Computed values

A neutral O self-interstitial (Oᵢ) in Bi₂SO₅ [Aem2] (supercell size: 32 atoms, reference: pure elements) was studied in r2SCAN+D3(BJ)-ATM (remark: doubtful: it includes the strain energy of another functional's geometry), where its E_f equals 1.18 eV.
Within DFT (PBEsol), Al₁₂Mo(001) surface [Im3̄] (7.5 Å thick) is found to have a mean nearest-neighbor separation of 2.673 Å, a slab thickness between the outermost nuclei of 6.294 Å and a minimum atomic pair distance r_min of 2.641 Å.
Within r2SCAN+rVV10, the (10-10) surface of ZrTi2N3 [P-3m1] (5.3 Å film) (remark: doubtful: the average over energy may be far from the value at the Fermi level itself, and can even change the other way) is found to have a density of states N(E) averaged over approximately E_F ± 0.2 eV of 0.397 states/eV per atom.
Within DFT-LDA, barium disulfide [C2/c] is found to have a mean atomic volume of 27.6 Å³/atom. When it is measured, the volume is 29.04 Å³/atom (diffraction).
Within SevenNet-0 (machine-learned potential), TiSiGe(001) surface [P2/c] (12.0 Å thick) is found to have an E_surf of 0.95 J/m^2.
zirconium nitride [P6₃/mmc] was studied in DFT (PBEsol) (remark: doubtful), where its Fermi velocity averaged over the Fermi surface equals 5.843 10⁵ m/s.
Within DFT (PBE), Mo substituting for Fe (site 1 of 2) in Fe2CoNiB4 [Pm] (1 in 8) is found to have a density of states N(E) averaged over approximately E_F ± 0.4 eV of 0.579 states/eV per atom, a spin polarization near the Fermi level of -17.72 %, a total spin magnetic moment of the cell of 3.717 μ_B and a maximum site-projected spin moment of 1.112 μ_B.
α-Sn [Fd-3m] was studied in DFT-LDA, where its mean atomic volume equals 33.0 Å³/atom. Experimentally, it has a volume of 34.19 Å³/atom (diffraction).
Within r2SCAN meta-GGA, As substituting for Te in CdHgTe2 [P-4m2] (1 in 16) is found to have an a-axis length of 4.617 Å, a lattice constant c of 6.530 Å, a doped-site bond distance d_avg, averaged over the 4 nearest neighbours of 2.585 Å and a relative change in mean atomic volume of -1.652 %.
The (110) surface plane of thortveitite (scandium disilicate) (10.2 Å thick) was studied in rigid-ion Morse (force field), where its E_surf equals 1.15 J/m^2.
HgPt₃(111) surface [Pm3̄m] (9.2 Å thick) was studied in r2SCAN meta-GGA, where its workfunction equals 5.16 eV.
ZrMgLi₂O₄(100) surface [I4̄m2] (8.4 Å thick) was studied in MACE-MPA-0 (machine-learned potential), where its E_surf equals 0.73 J/m^2.
A film with its surfaces parallel to the (110) planes of thallium(I) iodide (ca. 15 Å thick) was studied in DFT-LDA, where its electron affinity (EA) equals 4.05 eV.
The (001) surface of rutile VO2 [P42/mnm] (5.4 Å film) was studied in revPBE, where its density of states N(E) averaged over approximately E_F ± 0.2 eV equals 0.664 states/eV per atom.
Within DFT (PBEsol), NiPdGeSi(100) surface [Pmn2₁] (6.8 Å thick) is found to have a mean nearest-neighbor separation of 2.319 Å, a slab thickness between the outermost nuclei of 5.210 Å and a minimum atomic pair distance r_min of 2.259 Å.
A sheet of GeSc2Te4 was studied in DFT-LDA, where its electron affinity (EA) equals 4.77 eV.
Cu₂AgNi(110) surface [P4mm] (3.8 Å thick) was studied in DFT (PBEsol), where its density of states N(E) averaged over approximately E_F ± 0.2 eV equals 1.074 states/eV per atom.
An In substitutional on Ga (In_{Ga}) (next to 4 As) in Ga₅PAs₄ [I4̄] (sublattice concentration 1/15) was studied in DFT-LDA, where its a-axis length equals 8.845 Å, its lattice constant c equals 5.595 Å, its doped-site bond distance d_avg, averaged over the 4 nearest neighbours equals 2.570 Å and its relative change in mean atomic volume equals 1.462 %.
B₃N₂P [Cm] was studied in mBJ, where its computed widest band gap in the vicinity of the Fermi level equals 2.076 eV and its computed energy gap between occupied and unoccupied states equals 2.076 eV.
A neutral Lu vacancy in fluorite-type LuH2 [Fm-3m] (24-atom cell) was studied in DFT (PBEsol), where its density of states N(E) averaged over approximately E_F ± 0.4 eV equals 0.178 states/eV per atom.
Ga substituting for Mg (4-fold site) in Mg2AlN2I [I-4m2] (1 in 10) was studied in r2SCAN meta-GGA, where its a-axis length equals 3.916 Å, its lattice constant c equals 11.45 Å, its doped-site bond distance d_avg, averaged over the 4 nearest neighbours equals 2.000 Å and its relative change in mean atomic volume equals 0.136 %.
calcium zirconate(112̄0) surface [P3m1] (5.3 Å thick) was studied in HSE06@PBE, where its computed direct band gap equals 5.045 eV.
Within BLYP, a film with its surfaces parallel to the (001) planes of Cu₂Co (approximately 11 Å thick, with Ag on the outermost Cu sites) is found to have a workfunction of 4.44 eV.
Al₂In₂Ba(010) surface [Imm2] (7.1 Å thick) was studied in DFT (PBEsol), where its density of states N(E) averaged over approximately E_F ± 0.2 eV equals 0.654 states/eV per atom.